Calculated properties

Within PET-OMat-S (machine-learned potential), MoPt (P-6m2) is found to have a V/N of 15.5 Å3/atom.
Within DFT-PBEsol, Ta2CuAl (Pmmm, No. 47) is found to have a V/N of 15.5 Å3/atom.
AlB7N8 (Imm2) was studied in DFT (LDA), where its V/N equals 8.9 Å3/atom.
Within DFT-PBEsol, CoNi2Si (Fm-3m, No. 225) is found to have a V/N of 10.5 Å3/atom.
Si2C3 (R-3m, No. 166) was studied in GFN1-xTB (tight binding), where its V/N equals 10.3 Å3/atom.
ZrTi2Zn2Sn2 (Fmmm, No. 69) (-3% biaxial strain in the (010) plane) was studied in PET-OMAD-S (machine-learned potential), where its V/N equals 17.1 Å3/atom.
In experiments on Au2P3 (C2/m), the volume is 18.77 Å³/atom (diffraction). Au2P3 (C2/m, No. 12) was studied in DFT-PBEsol, where its V/N equals 18.6 Å3/atom.
Within rigid-ion Morse (force field), Mn2ZrTiO6 (R3, No. 146) is found to have a V/N of 11.9 Å3/atom.
InAlSe3 (P6_3/mmc, No. 194) was studied in DFT-PBE, where its V/N equals 25.1 Å3/atom.
When unstrained TiO2 (P42/mnm) is measured, the volume is 10.39 Å³/atom (300 K, diffraction). rutile (TiO2) (-1% uniaxial strain along [001]) was studied in DFT-PBEsol, where its V/N equals 10.3 Å3/atom.
WNiAl3 (I4mm, No. 107) was studied in rev-vdW-DF2, where its V/N equals 14.1 Å3/atom.
Within DFT-PBEsol, Ge2Si (P3m1, No. 156) is found to have a V/N of 21.9 Å3/atom.
Pb6S5Se (C2/m, No. 12) (at 8 GPa) was studied in DFT-PBE, where its V/N equals 24.4 Å3/atom.
MgZnTi2O6 (R3, No. 146) was studied in DFT-PBEsol, where its V/N equals 10.2 Å3/atom.
ScSbTe3 (R3m, No. 160) was studied in PBE+D3(BJ), where its V/N equals 29.8 Å3/atom.
Within PET-OMAD-S (machine-learned potential), Sr2Pt5Cd5 (Amm2) is found to have a V/N of 20.5 Å3/atom.